Computed values

Calculations on the tungsten vanadium sulfide WVS4 (P-6m2) (at the lattice parameters of WMoS4) with DFT (PBEsol) yield a net moment of 0.11 μB/atom.

With DFT-LDA, we obtain for V2Pt2S7Te (P3m1) a density of states within about 0.4 eV of the Fermi level of 0.653 states/eV per atom, a spin polarisation near the Fermi level of -5.38 % and a largest spin moment on one atom of 0.337 μB.

With WC, we obtain for the ruthenium boride RuB4 (Pnnm) (at the lattice parameters of FeB4) a density of states within about 0.2 eV of the Fermi level of 0.236 states/eV per atom.

With MACE-MPA-0 (machine-learned potential), we obtain for the copper aluminum boride CuAl2B6 (C2/m) (remark: without LO-TO splitting) a top optical phonon of 622 cm-1.

Calculations on the rubidium potassium copper oxide RbKCu2O4 (Amm2) (under biaxial strain of +0.8% in the (001) plane) with DFT (PBEsol) yield a lattice constant a of 5.471 Å, a lattice constant b of 4.714 Å, a lattice constant c of 11.53 Å, a density of 3.525 g/cm³, a mean distance to the nearest neighbour of 2.047 Å and a shortest distance from Rb to its first shell of neighbours of 2.728 Å.

Experiment gives unstrained LiCoF4 (P21/c) an ordered moment of 3.62 μB (for Co, 2 K, neutron powder diffraction). With RPBE, we obtain for LiCoF4 (P21/c) (+2% uniaxial strain along [100], other dimensions held) (remark: not the ground state) a largest spin moment on one atom of 3.106 μB.

With HSE06@PBE, we obtain for In4S3Te3 (Cm) (remark: doubtful: the step to a band edge, which was taken from another method's bands, may not hold here) a computed band gap of 0.46 eV.

Calculations on CdSn4S2Te3 (I4mm) (on the lattice of PbSn4S2Te3) with DFT (PBEsol) yield a density of states within about 0.2 eV of the Fermi level of 0.182 states/eV per atom.

Calculations on the barium strontium niobium oxide BaSrNb2O6 (P4/mmm) with MS2 (remark: doubtful: it includes the strain energy of another functional's geometry) yield an energy of formation of -3.03 eV/atom.

In the lab, AlLaO3 (Pm-3m) shows a volume of 11.11 Å³/atom (diffraction). With r2SCAN+D3(BJ), we obtain for cubic AlLaO3 (Pm-3m) a volume of 10.8 Å³/atom.

With DFT (PBE), we obtain for ScGa2AlO6 (R3) (+3% biaxial strain in the (0001) plane) a lattice constant a of 5.224 Å, a lattice constant c of 13.43 Å, a density of 4.824 g/cm³, a mean distance to the nearest neighbour of 1.972 Å, a shortest distance from Ga to its first shell of neighbours of 1.991 Å and a longest distance from Ga to its first shell of neighbours of 2.159 Å.

Calculations on a 2D slab of tin bismuth indium telluride SnBiInTe4 with DFT (PBE) (remark: doubtful) yield an ionization energy of 4.84 eV.

With PET-OMat-S+D3(BJ) (machine-learned potential), we obtain for Sb4SeTe5 (Cm) a lowest optical phonon at the zone centre (negative if imaginary) of 21.08 cm⁻¹.

Calculations on InGaP2 (P3m1) (-1.6% uniaxial strain along [0001]) with DFT-LDA yield a lattice constant a of 3.969 Å, a lattice constant c of 12.89 Å, a density of 4.656 g/cm³, a mean distance to the nearest neighbour of 2.390 Å, a shortest distance from P to its first shell of neighbours of 2.322 Å and a longest distance from P to its first shell of neighbours of 2.505 Å.

As measured, In (I4/mmm) has a band gap of 0 eV (a metal, no gap). Calculations on hcp In with LDA (VWN) yield a computed band gap of 0.00 eV.

Calculations on the La-Pd-Ru-Sn compound LaPdRuSn2 (I-4m2) (+1.6% axial strain in the [001] direction) with DFT (PBE) yield a mean transverse strain of -0.650 %.